First-principles data

We ran PET-MAD-S 1.6 (machine-learned potential) on LiAgCl2 (P-4m2, no. 115) (remark: without LO-TO splitting) and found that its highest phonon wavenumber at q = 0 (without LO–TO splitting) is 347 cm-1. We ran LDA on W3Rh2Pt (P4/mmm, no. 123) (remark: doubtful: it includes the strain energy of another functional's geometry) and found that its ΔH_f is -0.20 eV/atom. When VCo (Pm-3m, no. 221) (cell parameters taken from VRu) is calculated with r2SCAN (remark: without LO-TO splitting), the highest phonon wavenumber at q = 0 (without LO–TO splitting) is 200 cm-1. We ran vdW-DF-cx on Ag2CdSiSe3Te (Cm, no. 8) ((100) in-plane biaxial strain of +3%) and found that its V/N is 27.0 Å3/atom. When Ir2CoCuAl4 (C222, no. 21) is calculated with r2SCAN, the ΔH_f is -0.66 eV/atom. Measurements on Pb2SiO4 (C2) find a volume of 16.01 Å³/atom (diffraction). We ran r2SCAN on Pb2SiO4 (I4/mmm, no. 139) and found that its V/N is 13.0 Å3/atom. When K4PdPtS4 (Cm, no. 8) is calculated with r2SCAN+D3(BJ)-ATM+SOC (remark: doubtful), the direction-averaged hole mass m_h (harmonic mean) is 1.490 m0. We ran LAK on TiSiC2 (P63mc, no. 186) and found that its direction-averaged hole mass m_h (harmonic mean) is 0.735 m0.